Calculated properties

## Al$_6$Hf$_7$ [R$\bar{3}$m]
PBEsol, at 300 K with vibrations results
mean atomic volume at T = 300 K from the PBEsol functional with lattice vibrations: 18.72 Å³/atom

## Cl$_6$DyNa$_3$ [P2$_1$/c]
r2SCAN+rVV10 results
atomic volume: 24.2 Å³/atom
observed: volume 25.48 Å³/atom (293 K, diffraction)

## FeLi$_4$Sb$_2$ [P4/nmm]
DFT-r2SCAN results
atomic volume: 18.8 Å³/atom

## Br$_6$Rb$_2$S [Fm$\bar{3}$m]
r2SCAN+rVV10 with independent particles and r2SCAN+rVV10's gap results
independent-particle electronic dielectric constant: 6.59
polarization anisotropy of the absorption onset: 0.00 eV

## AgAlS$_2$ [P3m1]
DFT-r2SCAN results
ion-clamped dielectric constant (r²SCAN): 6.81

## K$_5$Na$_2$Se [P$\bar{3}$m1]
DFT-r2SCAN results
ΔH$_f$: -0.39 eV atom⁻¹

## HfO$_6$Sb$_2$ [P3]
DFT-HSE06 results
calculated band gap: 3.04 eV

## BiHMgSr [P3m1], temperature: 600, doping: 20
scattering in proportion to the density of states in r2SCAN with spin-orbit coupling results
thermopower at 600 K for electron doping of 10²⁰ cm⁻³ in the DOS scattering model: -153 μV K⁻¹
Seebeck coefficient at 600 K and a hole concentration of 10²⁰ cm⁻³ (scattering rate proportional to the DOS): 108 μV K⁻¹

## K4H3(OH) [Cm]
DFT-HSE06 results
calculated direct band gap: 4.89 eV

## AsLiRu [P4/nmm]
linear response in PBEsol results
electron-phonon coupling strength: 0.20

## β-INZr
r2SCAN+D4 results
electron DOS mass: 2.77 m_e
minimum energy separation to the next conduction band for states near the CBM: 1.23 eV
lightest principal electron mass: 0.57 m_e
splitting between the lowest and next conduction bands at the conduction band minimum: 1.28 eV
density of states effective mass of holes m$_{dh}$: 1.65 m_e
minimum splitting between the top two valence bands near the VBM: 0.00 eV

## Be$_2$Br$_3$Cl$_2$K [C2]
DFT-PBEsol results
mass density: 2.97 g cm⁻³

## Ca4In2N [Cmmm]
r2SCAN+rVV10, for the best-conducting or the mean polarisation results
remark: above a zero of ε1 at 0.82 eV that is too damped to count
lowest plasmon resonance energy (max-conductivity or avg. polarization): 10.78 eV

## O$_{15}$Sr$_5$Ta$_4$ [P$\bar{3}$c1]
r2SCAN, of the electrons alone, at long wavelengths results
n: 2.049
Δn: 0.113

## B$_2$MoTi$_4$ [Cmmm]
DFT-r2SCAN results
mass density: 5.61 g cm⁻³
energy above the lowest-energy combination of other phases: 49 meV per atom
cohesive energy (E$_{coh}$): 5.75 eV atom⁻¹
Fermi-level density of states: 0.98 per eV per atom

## ThC4 [C2/m]
DFT-r2SCAN results
atomic volume: 12.1 Å³/atom